| Crystal | Space group | Theory | E_form [eV per atom] | experiment |
|---|---|---|---|---|
| MnTe | P2_1/m | r²SCAN+rVV10 | -0.51 | MnTe (P63/mmc): formation enthalpy -111.3 kJ/mol, or -0.5768 eV/atom (powder, 298 K, calorimetry) |
| AgCu2InF8 | I-4 | r²SCAN+U | -2.00 | - |
| CuV(PO4)2 | P2_1/m | DFT-r2SCAN | -2.15 | - |
| AmMo2Si2C | P4/mmm | DFT-r2SCAN | -0.42 | - |
| V3Mn4Si | R-3m | DFT-r2SCAN | -0.33 | - |
| perovskite TlCrO3 | - | r²SCAN+U | -1.61 | - |
| AgNiF3 | R-3c | r²SCAN+U | -1.86 | - |
| La4Y5Sc2 | C2/m | DFT-r2SCAN | 0.09 | - |
| Y3Au2Si3 | Cmcm | DFT-r2SCAN | -0.86 | - |
| Na2TlIn3I6 | C2/m | r²SCAN+rVV10 | -0.83 | - |
| Na3Co(CO3)2Cl | Fd-3 | r²SCAN+U | -1.81 | - |
| Ca3Pt3Si | C2/m | DFT-r2SCAN | -1.00 | - |
| ZnBeSe2 | Cm | DFT-r2SCAN | -0.88 | - |
| C9H21CuIN3 | P-1 | r²SCAN+rVV10 | -0.16 | - |
| CsIClF | R3m | r²SCAN+rVV10 | -1.68 | - |
| Fr5I4Cl | Immm | r²SCAN+rVV10 | -1.78 | - |
| TiTaNb3 | C2/m | DFT-r2SCAN | 0.02 | - |
| MoAl6 | Cmcm | DFT-r2SCAN | -0.11 | - |
| Fe2NiRh | Pmmm | DFT-r2SCAN | -0.10 | - |
| LaAs3O9 | C222_1 | DFT-r2SCAN | -1.82 | - |
| RbK2NaCl4 | Cmcm | r²SCAN+rVV10 | -2.19 | - |
| Y3Ru2Pd | P4/mmm | DFT-r2SCAN | -0.55 | - |
| Yb3Cu4Ge4 | Immm | DFT-r2SCAN | -0.55 | - |
| TiPd9Sn2 | P4/mmm | DFT-r2SCAN | -0.56 | - |